At the TASK level, CdMgSSe (P-4m2, No. 115) shows a CBM effective mass of 0.25 m0. According to DFT-PBEsol, NiZn2Al6 (P-62m, No. 189) has an average volume per atom of 15.0 Å3/atom. At the DFT (r2SCAN) level, Cd2Hg2SeS2Te (Pm, No. 6) (remark: doubtful: differences from other cells or methods may come from unequal k-meshes, smearings or other settings) shows a frequency of the lowest Γ-point optical mode (negative values denote imaginary frequencies) of 13.59 cm⁻¹. According to PET-OMAD-S (machine-learned potential), Zr2Ta2Cu (I4/mmm, No. 139) (remark: without LO-TO splitting) has a highest Γ-point phonon frequency of 199 cm⁻¹. According to SevenNet-0 (machine-learned potential), Li3TaS3Te (R3m, No. 160) has a single-crystal elastic constant C44 of 10.62 GPa, a ν_H of 0.233, a longitudinal sound velocity v_l (polycrystalline) of 2.829 km s⁻¹, an aggregate shear-wave velocity V_S of 1.670 km s⁻¹ and a θ_D from the mean sound velocity of 176.8 K. According to DFT-PBEsol, HfMoB2 (Amm2, No. 38) has a frequency of the lowest Γ-point optical mode (negative values denote imaginary frequencies) of 193.0 cm⁻¹, an electron-phonon coupling constant λ of 0.123 and a conduction-electron mean free path at 300 K of 23.35 nm. According to DFT (r2SCAN), Ti2AlN (P63/mmc) (-1% biaxial strain in the (0001) plane) has an average volume per atom of 12.9 Å3/atom. Experiment gives SrAl2O4 (P21) a volume of 13.71 Å³/atom (diffraction). At the DFT-PBEsol level, strontium monoaluminate (Pnma, No. 62) shows an average volume per atom of 10.1 Å3/atom. At the DFT (LDA) level, AcAgOSe (P4/nmm) shows a frequency of the lowest Γ-point optical mode (negative values denote imaginary frequencies) of 50.07 cm⁻¹. At the DFT-PBEsol level, In4BSb5 (Imm2, No. 44) shows an average volume per atom of 30.6 Å3/atom. According to r²SCAN+rVV10, HfPtS2Se2 (C2/m, No. 12) has a m_h* (harmonic average over directions) of 0.316 m0. At the HISS level, In5N2PAs2 (R3m, No. 160) shows a calculated bandgap energy of 0.00 eV.